DFT-r2SCAN gives trigonal CaSn2S3 (P-3m1) a mass density of 4.23 g/cm³, an energy above the lowest-energy combination of other phases of 101 meV per atom and a cohesive energy of 3.96 eV atom⁻¹.

derived from harmonic phonons (r2SCAN, with PBEsol's Born charges) gives LiCuF4 (Cmmm) a volumetric lattice heat capacity CV/V at 298 K from r2SCAN harmonic phonons of 3.26 MJ/(m³·K).

DFT-HSE06 gives 3R-MoSeS a calculated Eg of 1.40 eV. When MoSeS (P3m1) is measured, the optical gap is 1.78 eV (film, 1 layer, 0 K, photoluminescence of the neutral exciton).

DFT-HSE06 predicts that tetragonal CsF3 (I4/mcm) has a calculated Eg of 4.45 eV.

DFT-r2SCAN gives L12 YIn3 a mass density of 7.33 g/cm³, an energy above the lowest-energy combination of other phases of -96 meV per atom, a cohesive energy of 3.36 eV atom⁻¹ and a density of states at the Fermi level of 0.49 per eV per atom.

DFT-HSE06 predicts that trigonal Li2ZrN2 (P-3m1) has a calculated minimum direct energy gap of 3.59 eV, a mass density of 4.42 g/cm³ and an energy above the lowest-energy combination of other phases of -115 meV per atom.

r2SCAN+rVV10 gives GeBr2 (P-3m1) an enthalpy of formation of -0.55 eV atom⁻¹.

DFT-r2SCAN gives SnPoF6 (Fm-3m) an enthalpy of formation of -2.29 eV atom⁻¹.

DFT-r2SCAN predicts that cubic Pr4As3 (I-43d) (remark: 4f levels left out) has a calculated Eg of 0.00 eV.

r2SCAN+rVV10 gives tetragonal BeGa2Te4 (I-4) a min ω_opt(Γ) of 68 cm-1 and a highest optical phonon frequency for q → 0 including the nonanalytic term of 462 cm-1.

DFT-r2SCAN gives hexagonal SrCuP (P6_3/mmc) a mass density of 4.87 g/cm³, an energy above the lowest-energy combination of other phases of -124 meV per atom, a cohesive energy of 3.98 eV atom⁻¹ and a density of states at the Fermi level of 0.05 per eV per atom.

r2SCAN+rVV10 predicts that Cs4MgGe3Cl12 (R3m) has an enthalpy of formation of -1.76 eV atom⁻¹.

DFT-r2SCAN gives CsAu2Zn (R-3m) a calculated Eg of 0.00 eV.

DFT-PBEsol predicts that tetragonal YSnF (P4/nmm) has a net magnetic moment μ of 0.00 μB/atom.

r2SCAN+rVV10 predicts that rhombohedral Hf2BCl2 (R-3m) has an in-plane averaged ωp of 4.90 eV.

DFT-PBEsol predicts that tetragonal LiMg2Ga2 (P4/m) has an enthalpy of formation of -0.17 eV atom⁻¹.

DFT-HSE06 gives Ag2Ga2Se3S (C2) a calculated minimum direct energy gap of 1.59 eV, a mass density of 5.35 g/cm³ and an energy above the lowest-energy combination of other phases of 3 meV per atom.

DFT-HSE06 gives orthorhombic ScNbO4 (Pnc2) a calculated minimum direct energy gap of 4.92 eV. In experiments on ScNbO4 (monoclinic wolframite-type, P2/c), the band gap is 4.8 eV (powder, UV-vis diffuse reflectance).

DFT-r2SCAN gives tetragonal Mg2Mn3Se3S2 (I4/mmm) a net magnetic moment μ of 0.00 μB/atom.

DFT-r2SCAN gives rhombohedral HfNb4C3N2 (R-3m) an enthalpy of formation of -1.00 eV atom⁻¹.

DFT-r2SCAN gives cubic LiSn3 (F-43m) a volume per atom of 29.1 Å^3/atom.

DFT-r2SCAN predicts that orthorhombic CeZr2O6 (Pca2_1) has a maximum longitudinal piezoelectric stress coefficient of 1.57 C m⁻², a largest d33 over all crystal orientations of 6.6 pC/N, a piezoelectric voltage coefficient g33 along the direction of its maximum of 26.6 mV m/N, a highest piezoelectric charge constant in shear of 8.4 pC/N, a hydrostatic piezoelectric charge coefficient of 10.9 pC/N and a largest squared coupling factor of the longitudinal thickness mode of 3.9 %.

DFT-PBEsol predicts that B2 PdAl (wavelength: 633, thickness: 10) has a lowest principal plasma energy of 8.12 eV, a plasma frequency anisotropy ωp,mid/ωp,max along the principal axes of 1, a photon-energy span of the optically clear window above the lowest-lying plasmon mode of 0.00 eV, an optical reflectivity at a wavelength of 633 nm of 80 %, a plasmonic quality factor −ε1/ε2 at 633 nm of 3.08 and a lightness index L* of 65.

DFT-r2SCAN gives orthorhombic LiLaF4 (Amm2) a mass density of 4.20 g/cm³ and a cohesive energy of 5.43 eV atom⁻¹.